Simulation summary

With HSE06 hybrid DFT, we obtain for cubic Ba2BiTaO6 (at 10 GPa) a volume of 14.9 Å³ per atom.
Calculations on Zr2NiSi2 (Immm) with DFT (PBEsol) yield a volume of 15.6 Å³ per atom.
With rVV10, we obtain for C2As4O4Se3 (C2/c) a volume of 21.1 Å³ per atom.
Calculations on NbW7 (P4/mmm) (at 12 GPa) with DFT (PBEsol) yield a volume of 15.3 Å³ per atom.
Calculations on Na2SeS (P63mc) (biaxial ε_∥ = -1.6%, (10-10) plane) with DFT-LDA yield a volume of 21.4 Å³ per atom.
With PET-OMAD-S (machine-learned potential), we obtain for ZnTiO3 (I4/mcm) a volume of 10.3 Å³ per atom.
Calculations on lead(II) sulfide (Cmcm) with r²SCAN+rVV10 yield a volume of 25.9 Å³ per atom. In experiments on PbS (Fm-3m), the volume is 25.86 Å³/atom (120 K, diffraction).
With r2SCAN meta-GGA, we obtain for ZrPd8 (I4/mmm) a volume of 15.5 Å³ per atom.
With DFT (PBEsol), we obtain for CsLaS2 (R-3m) a volume of 31.5 Å³ per atom.
Calculations on La3Y2LuO9 (P3m1) with HSE06 hybrid DFT yield a volume of 14.8 Å³ per atom.
Calculations on PtTaS2Te2 (P3m1) with r²SCAN+D3(BJ) yield a volume of 23.0 Å³ per atom.
With PET-OMat-S (machine-learned potential), we obtain for MnFe6Ni (Pmm2) a volume of 11.4 Å³ per atom.
Calculations on NbRu5C4 (P4/mmm) with TM yield a volume of 10.8 Å³ per atom.
With PET-OMAD-S (machine-learned potential), we obtain for MoCu (R-3m) a volume of 13.6 Å³ per atom.
Calculations on SrMnBi2 (I-4m2) (at 6 GPa) with SevenNet-l3i5 (machine-learned potential) yield a volume of 25.6 Å³ per atom. Experiment gives SrMnBi2 (I4/mmm) at ambient pressure a volume of 30.32 Å³/atom (diffraction).
Calculations on Nb2Co2SiGe (P-4m2) (under uniaxial strain of -2.4% in the [001] direction) with MACE-MPA-0 (machine-learned potential) yield a volume of 15.4 Å³ per atom.
Calculations on NiTi2Te4 (C2/m) with N12 yield a volume of 21.2 Å³ per atom.
With r2SCAN meta-GGA, we obtain for ZrAu6Al (P4/mmm) a volume of 17.8 Å³ per atom.
Calculations on InAlSbAs (P3m1) with r2SCAN meta-GGA yield a volume of 28.9 Å³ per atom.
Calculations on Mg2LiAlTe4 (I-42m) with optPBE-vdW yield a volume of 32.7 Å³ per atom.
With vdW-DF2, we obtain for IrSn8 (P-62m) a volume of 31.4 Å³ per atom.
Calculations on Hf2Zr5C3N4 (R3m) (at 4 GPa) with r2SCAN meta-GGA yield a volume of 12.2 Å³ per atom.
Calculations on C10H10Br2N2Pd (C2/m) with rVV10 yield a volume of 11.8 Å³ per atom.
Calculations on bismuth(III) sulfide (Pccn) (biaxial ε_∥ = +2.4%, (001) plane) with r2SCAN meta-GGA yield a volume of 30.7 Å³ per atom. Measurements on unstrained Bi2S3 (Pnma) find a volume of 25.36 Å³/atom (diffraction).
With SevenNet-0 (machine-learned potential), we obtain for Sc4Bi3Se (Cmmm) (ordered Cmmm structure) a volume of 25.6 Å³ per atom.
Calculations on Ga5InP4Sb2 (Pmm2) with PET-OMat-S (machine-learned potential) yield a volume of 24.6 Å³ per atom.
With DFT-LDA, we obtain for HgP2 (R3m) a volume of 20.8 Å³ per atom.
With r2SCAN meta-GGA, we obtain for Ba2Os3O8 (C2/m) a volume of 15.2 Å³ per atom.
With MACE-MPA-0 (machine-learned potential), we obtain for PdPtFe6 (P-6m2) a volume of 13.1 Å³ per atom.
Calculations on NbRu2Ni (P4/mmm) with MACE-MPA-0 (machine-learned potential) yield a volume of 14.1 Å³ per atom.
Calculations on CSi5 (C222) (biaxial ε_∥ = +1.5%, (010) plane) with MS0 yield a volume of 16.7 Å³ per atom.
Calculations on In2Ga2GeO8 (C2/m) (biaxial ε_∥ = -3%, (001) plane) with MACE-MPA-0 (machine-learned potential) yield a volume of 12.5 Å³ per atom.